Q: What does DD-RSH-CAM give for an As atom occupying a S lattice site (site 2 of 3) in orthorhombic Ag2CdGeS4 (Pmn21) (1 in 16)?
A: The calculated max. energy gap near EF is 1.261 eV, the calculated E_LUMO − E_HOMO is 1.261 eV, the total magnetic moment per cell is 1 μB and the maximum local spin moment is 0.332 μB.
Experimentally, undoped Ag2CdGeS4 (orthorhombic) has a band gap of 2.32 eV.

Task: estimate the r2SCAN result for orthorhombic Al6Hf3Ti4Zr (Imm2).
Answer: average distance d_avg from Zr to the 15 nearest atoms 3.116 Å

Q: What does HSE06 give for V4Ni3 (P6/mmm)?
A: The mean atomic volume is 11.8 Å³ per atom.

Task: estimate the r²SCAN+D3(BJ) result for a two-dimensional crystal of monoclinic platinum ditelluride (C2/m) (3 layers).
Answer: E_vac − EF 4.48 eV
When PtTe2 (1T, P-3m1) is measured, the work function is 4.65 eV (single crystal, (001) face, ultraviolet photoelectron spectroscopy).

Task: estimate the HISS result for a Si atom occupying a Ge lattice site in perovskite zinc metagermanate (Pnma) (1 in 8).
Answer: calculated max. energy gap near EF 5.283 eV and calculated E_LUMO − E_HOMO 5.283 eV

Q: What does r2SCAN give for a Sn atom occupying an In lattice site in tetragonal Ag2AuIn (I-4m2) (1 in 8) (remark: doubtful: the k-mesh, or the interpolation on it, may be too coarse)?
A: The a-axis lattice constant is 4.194 Å and the unit cell dimension c is 8.375 Å.

Task: estimate the WC result for monoclinic CuGaSTe (Cc) (remark: doubtful: it includes the strain energy of another functional's geometry).
Answer: E_f -0.40 eV per atom

Task: estimate the PBEsol result for a neutral Ti vacancy in Ba3ZrTi2O9 (P-3m1) (30-atom cell).
Answer: total magnetic moment per cell 4 μB and maximum local spin moment 0.544 μB

Task: estimate the r2SCAN result for a neutral C antisite on the N site (next to 6 Hf) in monoclinic CHf3N4Zr2 (C2/m) (30-atom cell).
Answer: DOS within ~0.4 eV of EF 0.245 states/eV per atom

Task: estimate the optPBE-vdW result for orthorhombic AgCuZn2 (Imma) (remark: doubtful: the cell and its end members may not have kept one structure).
Answer: ΔE_mix vs. Fd-3m ZnAg and Fd-3m ZnCu 28.26 meV per atom

Task: estimate the r²SCAN+rVV10 result for a neutral Sc vacancy in orthorhombic BCuSc (Cmcm) (30-atom cell).
Answer: DOS within ~0.4 eV of EF 0.388 states/eV per atom

Task: estimate the r2SCAN result for a neutral Pd interstitial in Fr2PdSe2 (Immm) (40-atom cell).
Answer: calculated max. energy gap near EF 0.836 eV and calculated E_LUMO − E_HOMO 0.836 eV

Task: estimate the WC result for a neutral Mg interstitial in MgFe2P2O8 (P1) (26-atom cell).
Answer: total magnetic moment per cell 14 μB and maximum local spin moment 3.365 μB

Task: estimate the r2SCAN result for hexagonal MgNiZr (P-62m).
Answer: DOS within ~0.4 eV of EF 0.813 states/eV per atom

Task: estimate the CAM-B3LYP result for an Al atom occupying a vanadium lattice site in monoclinic O7Si2SrV (P21/m) (1 in 4).
Answer: calculated max. energy gap near EF 4.686 eV, calculated E_LUMO − E_HOMO 3.011 eV, total magnetic moment per cell 2 μB and maximum local spin moment 0.774 μB

Task: estimate the optB88-vdW result for a (110) film of ZrTiCoPd (about 8 Å thick (on the ordered crystal's own axes), with Ir for the outermost Co).
Answer: DOS within ~0.2 eV of EF 0.844 states/eV per atom

Task: estimate the HSE06 result for a (100) slab of Hf3Si (about 11 Å thick, with Ti for the outermost Hf).
Answer: E_vac − EF 3.83 eV

Task: estimate the r2SCAN result for Co substituting for Ni in Mn2Rh9Ni (P4/mmm) (1 in 4) (remark: doubtful).
Answer: a-axis lattice constant 3.779 Å, unit cell dimension c 11.37 Å, ⟨dNN⟩ (dopant site, 12-fold coordination) 2.659 Å and lattice volume change on a per-atom basis 0.110 %

Task: estimate the PET-OMAD-S (machine-learned potential) result for orthorhombic Pt2RuSi6Zr6 (Immm).
Answer: mean atomic volume 16.6 Å³ per atom

Q: What does HSE06 give for RbIO2F2 (Pca21)?
A: The calculated Eg is 5.99 eV.

Q: What does HSE06 give for monoclinic Ag2GeTe3 (Cc)?
A: The calculated minimum direct band gap is 0.420 eV.

Task: estimate the HSE06 result for tetragonal Cu2GaHf2 (P4/mbm).
Answer: calculated Eg 0.00 eV

Q: What does r2SCAN give for a Sr atom occupying a Ba lattice site in orthorhombic Ba2In3MgPd4 (C222) (1 in 6)?
A: The energy of substitution is -0.03 eV.

Q: What does PBEsol give for tetragonal Fe2Si2U (I4/mmm)?
A: The E_f is -0.55 eV per atom.

Q: What does PBEsol give for monoclinic Hf2Sb4Ta3 (Cm)?
A: The DOS within ~0.4 eV of EF is 0.582 states/eV per atom and the ΔE_mix vs. I4/m Hf5Sb4 and I4/m Ta5Sb4 is 36.19 meV per atom.

Task: estimate the PBEsol result for a neutral Sr-on-Rh antisite (site 3 of 3) in Sr2YRh4Sb3 (P-4m2) (30-atom cell, from the pure elements).
Answer: energy of formation 2.72 eV

Task: estimate the SevenNet-l3i5 (machine-learned potential) result for SrMg5Sn2O (Cm).
Answer: E_f -0.67 eV per atom

Q: What does r2SCAN give for an As atom occupying a Sb lattice site (site 2 of 3) in orthorhombic Ba2PdRh3Sb4 (C222) (1 in 12)?
A: The energy of substitution is 0.05 eV.

Task: estimate the PBEsol result for a neutral Co vacancy (site 5 of 5) in Co7Ni5 (Pmm2) (36-atom cell, Co-rich).
Answer: energy of formation 1.96 eV

Q: What does SOGGA give for a (100)-oriented surface of tetragonal vanadium dioxide (I4/m) (10.0 Å film)?
A: The E_vac − EF is 5.45 eV.
In experiments on VO2 (P21/c), the work function is 4.81 eV.

Task: estimate the PBEsol result for Ru substituting for Nb in A15 Nb3Al (Pm-3n) (1 in 24).
Answer: energy of substitution -0.80 eV

Q: What does HSE06 give for a neutral Se antisite on the In site in a sheet of InSb2Se (36-atom cell)?
A: The DOS within ~0.4 eV of EF is 0.338 states/eV per atom.